compound, space group, system, observed, theory, remark, theoretical band gap [eV]
alpha-tin monoxide, -, "freestanding sheet, 5 layers", "SnO (P4/nmm): optical gap = 4.2 eV (nanostructure, 1 layer, electron energy-loss onset)", rVV10, -, 0.2
(10-10)-oriented hexagonal Ge3Si surface, P63mc, "6.9 Å film, hydrogen-capped", -, DFT-HSE06, -, 1.8
(10-10)-oriented trigonal PdNi2 surface, P-3m1, 9.1 Å film, -, DFT-PBE, -, 0.0
(001)-oriented cubic indium arsenide surface, Pa-3, 11.3 Å film, "bulk InAs (sphalerite, F-43m): band gap = 0.36 eV (at Γ)", DFT-PBEsol, -, 0.3
Ta3GeSi5, C2, -, -, DFT-PBEsol, -, 0.0
hexagonal InGaTe2, P63mc, "freestanding sheet, 2 layers", -, HSE06@PBE, -, 1.4
CoPdNi, -, "(11-20) film, about 8 Å thick, with In for the outermost Pd", -, DFT-PBEsol, -, 0.0
chromium dioxide, -, "film, in (001) orientation,, about 7 Å thick", -, DFT-PBE, doubtful: so small a gap may close between the k-points, 0.1
(110)-oriented tetragonal Zr2PtCu surface, P4/mmm, 4.7 Å film, -, DFT-PBEsol, -, 0.0
orthorhombic TaNbW2O8, Cmm2, -, -, WC, -, 0.0
monoclinic GaAlO3, C2/m, "(100) surface, 5.8 Å film", "GaAlO3 (alloy, R-3c): band gap = 6.45 eV (film, XPS energy-loss onset)", DFT (LDA), -, 3.1
rhombohedral Ca2ScRuO6, R-3, -, -, HSE03, -, 1.8
CdGeBr6, R3, -, -, HSE06@PBE, -, 2.4
orthorhombic PdPt3S4, Fmmm, -, -, DFT-HSE06, -, 1.1
(11-20)-oriented trigonal Cd2SSe surface, P3m1, 8.4 Å film, -, PBEsol+D3, -, 1.8
(110)-oriented L10 NiCu surface, -, 3.4 Å film, -, DFT-r2SCAN, -, 0.0
rhombohedral NbSTe, R3m, "freestanding sheet, 4 layers", -, DFT (LDA), -, 0.0
trigonal CaGaGeH, P3m1, -, -, PBE0@PBE, -, 1.6
monoclinic Ge2SSe, P21/m, -, "Ge2SSe (alloy, Pnma): band gap = 1.28 eV (optical absorption)", HSE06@PBE, -, 1.4
(100)-oriented tetragonal strontium hafnate surface, I4/mcm, 8.6 Å film, "bulk SrHfO3 (cubic perovskite, Pm-3m): band gap = 6.1 eV", DFT-PBE, -, 3.7
beta-Si3N4, P63/m, -, Si3N4 (amorphous): band gap = 5.0 eV (stoichiometric), optB88-vdW, -, 4.3
zinc-blende cadmium sulfide, -, -, "band gap = 2.42 eV (sphalerite, 298 K)", DFT-PBEsol, -, 1.0
BaAl4, I4/mmm, -, -, RPBE, -, 0.0
SnPtS4, P2/m, "sheet, 2 layers", -, r2SCAN+rVV10, -, 1.4
rock-salt silver chloride, Fm-3m, -, "band gap = 3.3 eV (rock-salt, indirect)", HSE06@PBE, -, 2.4
(0001)-oriented D019 Ti3Ga surface, -, 16.1 Å film, -, DFT-PBEsol, -, 0.0
CdZnTe2, -, "(11-20) film, about 9 Å thick ({110} on the underlying cubic axes), with Se for the outermost Te", -, HSE06@PBE, -, 2.2
TiSi, -, "(010) film, about 8 Å thick, with Ta for the outermost Ti", -, WC, -, 0.0
(110)-oriented zinc-blende boron phosphide surface, -, 8.0 Å film, "bulk BP (F-43m): band gap = 2.2 eV (powder, optical spectroscopy)", revPBE, -, 0.7
orthorhombic WMoTe4, Pmmn, "freestanding sheet, 4 layers", -, HSE06@PBE, -, 1.3
monoclinic sodium cuprate(III), C2/m, "(010) surface, 4.2 Å film", -, DFT-r2SCAN, -, 0.2
In4AlN5, C2/m, -, -, PBE+D3(BJ), -, 0.6